First-principles data

alpha-AgGaO₂, (0001) in-plane biaxial strain of +0.75% by SevenNet-l3i5 (machine-learned potential) -> total energy per atom referenced to zero strain 1.070 meV per atom, avg. in-plane stress (+ = tension) 1.794 GPa
C₃Br₃N₃ (C2/c, monoclinic) by rVV10 -> formation enthalpy 0.05 eV atom⁻¹; vs lab value: BrCN (Pmmn): formation enthalpy 32.5 kcal/mol (298 K, alkaline hydrolysis calorimetry)
Fe₃Se₄ (P6₃/m, hexagonal) by PBEsol -> electronic density of states near the Fermi level (within about 0.4 eV) 0.947 states/eV per atom, electron spin polarization in an energy window around EF -34.57 %, maximum local spin moment 1.623 Bohr magnetons; vs lab value: Fe3Se4 (monoclinic Cr3S4 type, C2/m): ordered moment 2.27 μB (powder, for Fe, 4.2 K, neutron diffraction)
Cu2HgGeS4 (P1) by WC (remark: doubtful: it includes the strain energy of another functional's geometry) -> energy relative to the I4̄2m ordering 75.82 meV per atom
AlY (Pm-3m) by PBEsol -> electronic density of states near the Fermi level (within about 0.2 eV) 0.354 states/eV per atom, mean Fermi velocity ⟨vF⟩ 5.438 10⁵ m/s, shear modulus (VRH average) 37.58 GPa, modulus of elasticity (Hill average) 95.10 GPa, elastic modulus C11 86.28 GPa, elastic modulus C12 58.18 GPa
CsSnF3 (R3c) by SevenNet-0 (machine-learned potential) -> volume per atom 23.9 Å3/atom; vs lab value: CsSnF3 (P21/c): volume 22.72 Å³/atom (296 K, diffraction)
RhCo3C (Pm-3m) by PBEsol -> bulk modulus B0 209 GPa
Cs₂RhCl₂Br₄ (I4/mmm, tetragonal) by PBEsol+DMFT -> highest long-lived on-site d-electron moment in the paramagnetic (PM) phase 0.617 Bohr magnetons, largest instantaneous d-shell moment m_inst 1.360 Bohr magnetons
Sr₂HfPtO₆ (Fm3̄m, cubic), at 10 gigapascals by r2SCAN -> theoretical energy gap 2.49 eV
SnSiTe₃ (P3̄1m, trigonal), (0001) in-plane biaxial strain of -0.75% by optB88-vdW -> electronic density of states near the Fermi level (within about 0.2 eV) 0.412 states/eV per atom
Ir₂PtCu (P4/mmm, tetragonal) by SevenNet-l3i5 (machine-learned potential) -> elastic modulus C44 128.7 GPa, VRH Poisson's ratio 0.357, speed of sound (longitudinal, polycrystalline) 4.438 km s⁻¹, polycrystalline transverse sound velocity 2.093 km s⁻¹, Debye temperature from elastic constants 290.3 K
KGaS2 (C2) by r2SCAN -> me* 0.37 m_e